When Al<sub>3</sub>Ru<sub>2</sub> [I4/mmm] is calculated with DFT (PBE) (remark: doubtful: it includes the strain energy of another functional's geometry), the formation energy is -0.69 eV per atom. We ran DFT (LDA) on In<sub>2</sub>BrI [Amm2] and found that its lowest zone-centre optic mode frequency (negative when imaginary) is 14.27 cm-1. When a sheet of InAl<sub>5</sub>Se<sub>4</sub>S<sub>2</sub> is calculated with DFT (r2SCAN), the mixing energy relative to isostructural In<sub>3</sub>Se<sub>2</sub>S and Al<sub>3</sub>Se<sub>2</sub>S sheets is 8.644 meV per atom. We ran PBE+D3 on a sheet of rhombohedral InSe (3-layer) and found that its ionization potential is 5.47 eV. When the SnTiO<sub>4</sub>(100) surface [I-4m2] (thickness t = 7.8 Å) is calculated with PET-MAD-S 1.6 (machine-learned potential), the surface energy per unit area is 0.85 J/m². When the Bi<sub>2</sub>Li<sub>9</sub>Sb(001) surface [Immm] (thickness t = 7.0 Å) is calculated with r2SCAN+D3(BJ), the ionization potential is 4.20 eV. When Br replacing S (site 1 of 2) in Hg<sub>2</sub>SSe [P3m1] (1 out of 8) is calculated with DFT (PBEsol), the ΔE<sub>sub</sub> is -0.24 eV. We ran DFT (PBE) on a neutral vacant As site in Ga<sub>4</sub>AsSb<sub>3</sub> [Amm2] (supercell of 32 atoms) and found that its mean radial displacement of the defect's first coordination shell (positive outward) is -0.001 Å and its maximum atomic displacement in the host lattice is 0.636 Å. When the fluorite-type CoSi<sub>2</sub>(111) surface (thickness t = 15.3 Å) is calculated with DFT (LDA), the N(E) within ~0.2 eV of E<sub>F</sub> is 0.460 states/eV per atom. We ran DFT (PBEsol) on the alpha-GeTe(11-20) surface [R3m] (thickness t = 6.2 Å) and found that its ionization potential is 4.78 eV. When Se replacing C in Hf<sub>4</sub>C<sub>3</sub>N [Pm-3m] (1 out of 12) is calculated with DFT (LDA), the N(E) within ~0.4 eV of E<sub>F</sub> is 0.197 states/eV per atom. When elpasolite ScNaCs<sub>2</sub>F<sub>6</sub> [Fm-3m] is calculated with DFT (PBEsol), the maximum zone-centre phonon frequency ω<sub>max</sub> of the modelled cell is 480.4 cm-1. We ran DFT (PBEsol) on the Ni<sub>2</sub>Pt(10-11) surface [P-3m1] (thickness t = 6.4 Å) and found that its average nearest-neighbor distance is 2.410 Å, its geometric slab thickness excluding atomic radii is 5.004 Å and its shortest interatomic contact is 2.348 Å. When a neutral vacant Si site in Ni<sub>3</sub>CoSi<sub>8</sub> [Pm-3m] (supercell of 24 atoms) is calculated with PW91, the N(E) within ~0.4 eV of E<sub>F</sub> is 0.277 states/eV per atom. We ran DFT (PBEsol) on Sn replacing In in InCu<sub>2</sub>ScO<sub>4</sub> [P-3m1] (doped at 1 in 4, biaxially strained by -1% in the (0001) plane) and found that its ΔE<sub>sub</sub> is 0.69 eV. We ran DFT (PBE) on Co [Fm-3m] and found that its volume per atom is 10.9 Å³/atom. As measured, it has a volume of 11.13 Å³/atom (291 K, diffraction).